Simulation summary

Compound  Space group  System  Theory  Remark  Result  experimental value
cubic In2AuPd  Fm-3m  lattice fixed to that of PdNiIn2  PET-OMAD-S (machine-learned potential)  -  lowest optical phonon at the zone centre (negative if imaginary) 107.1 cm⁻¹  -
cubic VFe  Pm-3m  (001) biaxial strain, ε = -3%  r2SCAN meta-GGA  doubtful  density of states within about 0.2 eV of the Fermi level 0.911 states/eV per atom; mean Fermi velocity 3.647 10⁵ m/s; spin polarisation near the Fermi level 33.66 %; largest spin moment on one atom 2.212 μB; energy relative to the unstrained cell 16.64 meV/atom; mean in-plane stress, positive in tension -7.523 GPa  unstrained VFe (Pm-3m): ordered moment = 0.91 μB (for Fe, ordered alloy, average Fe moment)
hexagonal Cr3Ta4  P6/mmm  +3.6% [0001] uniaxial strain  HSE06 hybrid DFT  -  lowest optical phonon at the zone centre (negative if imaginary) 95.67 cm⁻¹  -
tetragonal GaCd2LiS4  I-42m  -  SG4  -  mean electronic relative permittivity 5.473; long-wavelength refractive index (mean over directions) 2.339; birefringence (extraordinary less ordinary index) 0.042  -
orthorhombic Pt3Cs2Te4  Fmmm  -  DFT (PBEsol)  -  lowest optical phonon at the zone centre (negative if imaginary) 36.53 cm⁻¹  -
tetragonal Al4CuIr3  P4/mmm  lattice fixed to that of Co3CuAl4  LAK  -  density of states within about 0.2 eV of the Fermi level 0.168 states/eV per atom  -
orthorhombic ZnCu2SiS4  Pmn2_1  (001) biaxial strain, ε = -0.75%  r2SCAN meta-GGA  -  lowest optical phonon at the zone centre (negative if imaginary) 65.90 cm⁻¹; mean electronic relative permittivity 6.722; long-wavelength refractive index (mean over directions) 2.593  -
rutile-type SiO2  -  -  rSCAN  -  computed smallest direct gap 6.483 eV  optical gap = 8.75 eV (single crystal, 290 K, optical absorption threshold)
tetragonal AgRuO4  I-4  -  r2SCAN meta-GGA  doubtful: it relaxed to a cell whose proportions differ from the given one's by over 8%  formation energy -0.58 eV per atom  -
tetragonal Ga2Sc2La  I4/mmm  -  DFT (PBEsol)  without LO-TO splitting  highest zone-center phonon frequency 236 cm⁻¹  -
InGaAlBAs4  I-4  on the lattice of InGaAlBP4  r2SCAN meta-GGA  doubtful  mean electronic relative permittivity 10.36; long-wavelength refractive index (mean over directions) 3.219  -
SnSi4C5  R3m  -  DFT (PBEsol)  -  mean electron effective mass 0.30 electron masses  -
TiRhIrIn  F-43m  -  r2SCAN meta-GGA  -  density 12.07 g/cm³; mean distance to the nearest neighbour 2.734 Å; lattice constant a 6.315 Å; mean distance from the Rh site to its 8 nearest neighbours 2.734 Å  -
CuCdAlS3  Cm  +1% biaxial strain in the (001) plane  r2SCAN meta-GGA  -  energy relative to the unstrained cell 1.241 meV/atom; mean in-plane stress, positive in tension 0.963 GPa  -
rhombohedral MoCuF6  R-3  -  DFT (PBEsol)  without LO-TO splitting  highest zone-center phonon frequency 573 cm⁻¹  -
tetragonal Zn2NiCo  P4/mmm  -  r2SCAN+rVV10  -  density of states within about 0.2 eV of the Fermi level 0.316 states/eV per atom; mean Fermi velocity 5.870 10⁵ m/s; spin polarisation near the Fermi level -9.64 %; largest spin moment on one atom 1.636 μB  -
monoclinic AuYS2  P2/m  -  HSE06 hybrid DFT  -  computed smallest direct gap 1.859 eV  -
tetragonal Ga2Se2Te  I4_1md  -  DFT-LDA  -  formation energy -0.48 eV per atom  -
trigonal AlY3Mg2  P-3m1  lattice fixed to that of Mg2Y3In  DFT (PBEsol)  -  resistivity at 300 K 52.2 μΩ cm  -
HgSnS  P3m1  -  DFT (PBEsol)  -  shear modulus (Hill average) 10.76 GPa; Young's modulus (Hill average) 28.34 GPa; elastic constant C11 42.16 GPa; elastic constant C12 7.62 GPa; elastic constant C13 24.93 GPa; elastic constant C33 39.56 GPa  -
tetragonal PtS  P4_2/mmc  -  WC  -  volume 18.5 Å³ per atom  volume = 18.36 Å³/atom (diffraction)
tetragonal MnInP  P4/nmm  -  DFT-LDA  -  density of states within about 0.2 eV of the Fermi level 0.818 states/eV per atom  -
C49 TiSi2  Cmcm  +4.5% uniaxial strain along [001], other dimensions held  r2SCAN meta-GGA  -  computed band gap 0.00 eV  unstrained TiSi2 (C49, Cmcm): band gap = 0 eV (metallic, no gap)
monoclinic Pd2Cl5F3  Cm  -  HSE06 hybrid DFT  -  formation energy -0.62 eV per atom  -
trigonal RhLiS2  P-3m1  -  r2SCAN meta-GGA  -  mean electron effective mass 0.60 electron masses  -
monoclinic RbCsAs2F8  C2  -  DFT (PBEsol)  -  density 3.586 g/cm³; mean distance to the nearest neighbour 2.025 Å; lattice constant a 12.56 Å; lattice constant b 4.787 Å; lattice constant c 8.223 Å; β of the conventional cell 103.0 °  -
trigonal Zn7HgS6Te2  P3m1  ε_biax = +3% in the (0001) plane, all other strains zero  TPSSh  -  computed smallest direct gap 0.827 eV  -
tetragonal WRuO4  I4_1md  -  HISS  doubtful: the cell and its end members may not have kept one structure  energy of mixing from RuO2 and WO2 in the P42/mnm structure -315.2 meV/atom  -
BaCd2AgZn  Fmm2  -  HISS  -  density of states within about 0.4 eV of the Fermi level 0.537 states/eV per atom  -
Ir2CuAl  Fm-3m  -  revTPSS  -  computed band gap 0.00 eV  -
ZnThN2  Pmmn  -  rVV10+SOC  -  mean electron effective mass 0.22 electron masses  -
tetragonal RhMnBaP2  I-4m2  -  DFT (PBEsol)  -  formation energy -0.97 eV per atom  -